First-principles data

## K2ZnZrS4 in P2/m, no. 10
HSE results
theoretical density: 3.291 g cm⁻³
mean distance to the closest neighbouring atom: 2.683 Å
cell parameter a: 6.734 Å
unit cell dimension b: 3.761 Å
c: 7.622 Å
cell angle beta (conventional cell): 108.4 °

## SrCoS2O8 in C2/m, no. 12, at the lattice parameters of BaCoS2O8
GGA-PBEsol results
remark: without LO-TO splitting
top zone-centre optical mode: 1165 cm^-1

## Ta2Ir in I4/mmm
r²SCAN results
ρλ figure of merit for basal-plane transport: 6.251 10⁻¹⁶ Ω m²
ρλ figure of merit for c-axis transport: 8.627 10⁻¹⁶ Ω m²

## Sr6TiO8 in Fm-3m, no. 225
r²SCAN results
CBM effective mass: 0.59 m₀

## AlGaTe5 in I-4, no. 82
PBEsol+D3(BJ)-ATM results
bulk modulus K: 32 GPa

## AuGeAs2 in C2/m
MACE-MPA-0 (machine-learned potential) results
lowest optical-branch frequency at the BZ center (negative for an imaginary mode): 53.09 cm^-1

## Ni2Fe3 in Immm, no. 71
GGA-PBEsol results
remark: without LO-TO splitting
top zone-centre optical mode: 291 cm^-1

## BiSb3S4TeSe in Cm, no. 8
rVV10 results
volume per atom: 27.7 Å3/atom

## CsCl-type CoSi in Pm-3m, +2.25% shear strain between [001] and [110]
PET-OMat-S (machine-learned potential) results
remark: without LO-TO splitting
top zone-centre optical mode: 290 cm^-1
experiment: unstrained CoSi (P213): highest zone-centre phonon = 420 cm⁻¹ (single crystal, infrared reflectivity)

## LaY3Sb2Se2 in Pm, no. 6
r²SCAN results
DOS within ~0.2 eV of EF: 0.400 states/eV per atom

## ordered Sn0.125Ge0.125Si0.75 in P3m1, no. 156
r²SCAN results
E_f: 0.10 eV per atom

## Li2BaI4 in C2/m, no. 12
PET-OMat-S (machine-learned potential) results
E_f: -1.56 eV per atom

## K4BeP2 in R-3m, no. 166
DD-RSH-CAM results
calculated smallest direct gap: 2.598 eV

## ordered KGa0.5In0.5O2 in P2/m, no. 10
GW (G₀W₀@HSE06) results
calculated smallest direct gap: 4.971 eV

## WPtRu in P4/nmm, no. 129
r²SCAN results
phonon-limited resistivity along the c axis at 300 K: 41.07 μΩ-cm
e-ph coupling constant: 0.305
electron MFP at 300 K: 8.745 nm

## In3Ga2N4As in R3m, no. 160
GGA-PBEsol results
lowest optical-branch frequency at the BZ center (negative for an imaginary mode): 41.74 cm^-1